First-principles data

| crystal | space group | system | functional | remark | volume [Å³ per atom] | experimental value |
|---|---|---|---|---|---|---|
| YCoIrGe2 | I-4m2 | - | HISS | - | 16.4 | - |
| AgLi$_2$SO$_4$F | P$\bar{4}$2m | - | HSE03+SOC | - | 12.0 | - |
| LaBiAl2O6 | I4mm | - | PBEsol | - | 10.8 | - |
| ZrHfCSe | P$\bar{6}$m2 | - | HSE06 | - | 16.0 | - |
| TaNb$_2$TiC$_4$ | Pmmm | - | r2SCAN | - | 11.0 | - |
| Li2PbGeS4 | I-42m | - | HSE06 | - | 20.9 | - |
| Bi$_3$SbS$_3$Te$_3$ | Pm | ε_[010] = -2.4%, uniaxial | r2SCAN+D3(BJ) | - | 29.8 | - |
| InAgTi$_6$ | Pm$\bar{3}$ | - | r2SCAN+D3(BJ)-ATM | - | 17.1 | - |
| Zn$_3$BeMg$_2$Te$_6$ | P3m1 | - | r2SCAN | - | 29.3 | - |
| Ta2S5 | Cmmm | - | PBEsol | - | 23.8 | - |
| Pt$_3$V | Pm$\bar{3}$m | ε_[001] = +3%, uniaxial | PBEsol | - | 14.6 | unstrained Pt3V (Pm-3m): volume = 14.59 Å³/atom (diffraction) |
| Pb$_3$Se$_4$ | Pbam | - | PBEsol | doubtful: it relaxed to a cell whose proportions differ from the given one's by over 8% | 28.0 | - |
| GaIn2B2As5 | Cm | - | r2SCAN | - | 20.7 | - |
| AuC$_2$N$_3$ | Cmcm | ε$_{biax}$ = +1.2% in the (001) plane | HSE06+D3 | - | 15.5 | - |
| cubic MoBaO$_3$ | - | ε_[001] = -0.5%, uniaxial | OFR2 | - | 13.0 | - |
| tetragonal HfO$_2$ | - | - | r2SCAN | - | 11.1 | HfO2 (P21/c): volume = 11.53 Å³/atom (diffraction) |